Computed values

| formula | symmetry | case | functional | remark | result | lab value |
|---|---|---|---|---|---|---|
| ordered Hf0.5Zr2.5Si2 | P4/m, #83 | - | the Boltzmann equation for a metal (on r²SCAN's electron-phonon coupling, with PBEsol's spin-orbit correction) | - | conduction-electron mean free path at 300 K calculated with r2SCAN plus any correction for spin-orbit interaction 4.5 nm; resistivity due to phonon scattering at 300 K, calculated with the r2SCAN functional and any correction for spin-orbit interaction 37.25 micro-ohm cm; r2SCAN resistivity of a square wire of width 8 nm at 300 K, including any spin-orbit correction 44.5 micro-ohm cm; electron transport relaxation time τ_tr at 300 K (Drude model, r2SCAN, incl. any SOC correction) 11.6 fs; resistivity anisotropy ρ_max/ρ_min (r2SCAN, with any spin-orbit correction) 1.31; r2SCAN electron-phonon resistivity at 300 K in the lowest-resistivity direction, including any SOC correction 31.34 micro-ohm cm | - |
| InMoO4 | Cmmm, #65 | - | Boltzmann equation in r²SCAN+U | - | relative contribution of phonon coherences to the lattice thermal conductivity at 300 K (BTE, r2SCAN+U) 2.38 %; mean relative phonon linewidth at 300 K (BTE, r2SCAN+U) 2.34 % | - |
| ordered AlSb0.5As0.5 | I-42d, #122 | - | HSEsol | without LO-TO splitting | highest-frequency Γ mode without LO–TO splitting 373 cm-1 | - |
| NaSb3O4Br2 | Amm2, #38 | - | r²SCAN+rVV10 | - | net magnetic moment μ 0.00 μB per atom | - |
| Sc2GeTe4 | C2/m, #12 | temperature: 300 | r²SCAN+rVV10 | - | lattice thermal conductivity κ_L in the c direction at 300 K from the phonon BTE with the r2SCAN functional 1.34 W m-1 K-1 | - |
| NdPa2O6 | P-3m1, #164 | (01-12) slab | r²SCAN+rVV10 | - | specific surface energy 1.41 J/m^2 | - |
| SnTe2 | I-42d, #122 | - | G0W0 with spin-orbit coupling | - | computed energy gap 0.62 eV | - |
| InO | I4/mmm | - | HSE06 | - | net magnetic moment μ 0.00 μB per atom | - |
| MgTiNi | P4/nmm, #129 | - | r2SCAN | - | shear modulus 43 GPa; tensile modulus 110 GPa | - |
| In2BP3O12 | P6_3/m, #176 | - | r²SCANh | - | V/N 12.6 Å3/atom | volume = 12.42 Å³/atom (293 K, diffraction) |
| LiAsF6·H2O | Imma, #74 | (301) slab | r²SCAN+rVV10 | - | specific surface energy 0.36 J/m^2 | - |
| Sc3GaO6 | Cmc2_1, #36 | - | r2SCAN | - | V/N 11.0 Å3/atom | - |
| β-SeO2 | Pmc21 | - | r²SCAN+rVV10 | - | shear modulus 18 GPa; tensile modulus 45 GPa | - |
| YMoN3 | Pna2_1, #33 | - | HSE06 | - | computed energy gap 2.08 eV | - |
| LiLuW2O8 | P2/c | element: O, site: O2 | the Bethe-Salpeter equation for an X-ray absorption spectrum (on r²SCAN's bands) | at one of O's 4 sites | BSE absorption cross-section at the first O K-edge peak 3.05 Mb | - |
| Na3Pt7B2 | R-3m | - | r2SCAN | - | E_f -0.45 eV/atom | - |